crystal  symmetry  case  method  result  lab value
Cr8Ga3CuSe16  P-4m2  -  DFT (r2SCAN)  modulus of rigidity (G) 33 GPa; modulus of elasticity 85 GPa  -
CaCd4O5  I4/m  -  DFT (r2SCAN)  bulk modulus B 141 GPa  -
Fe8Co3ZnO16  R3m  -  r²SCAN+U  maximum on-site magnetic moment 4.01 μ_B; saturation magnetisation μ_0M_s 1.20 T; energy by which FM order is favored over the best competing order -76.7 meV per magnetic atom  -
K19Cs5Te12  P-62m  -  HSEsol  total magnetic moment per atom 0.00 Bohr magnetons per atom  -
LaFeSiH  Pnma  -  DFT (r2SCAN)  mass per unit volume 5.46 g cm⁻³; energy above the convex hull of competing phases 168 meV atom⁻¹; cohesive energy 4.35 eV atom⁻¹  -
VAuCuO5  Cmme  -  r²SCAN+U  formation energy per atom -1.24 eV atom⁻¹  -
CrFeO3  Pnma  -  r²SCAN+U  bulk modulus B 169 GPa  -
MgSc2S4 (magnesium scandium sulfide)  C2/m  -  DFT (r2SCAN)  calculated smallest valence-to-conduction band separation at the same k-point 1.60 eV  MgSc2S4 (Fd-3m): band gap = 3.0 eV (powder, 300 K, optical)
MoRh2Cu  C2/m  -  DFT (r2SCAN)  mass per unit volume 11.10 g cm⁻³; energy above the convex hull of competing phases 43 meV atom⁻¹; cohesive energy 5.25 eV atom⁻¹; DOS(EF) 0.59 per eV per atom  -
OsSe2 (osmium diselenide)  Pa-3  (100)-oriented surface  r²SCAN+rVV10  ionization potential (IP) 5.00 eV  -
Al10Co3Fe7  P2/m  (11-4)-oriented surface  DFT-PBEsol  work function φ 4.73 eV  -
FePtIrTe5  P3m1  -  DFT (r2SCAN)  bulk modulus B 36 GPa  -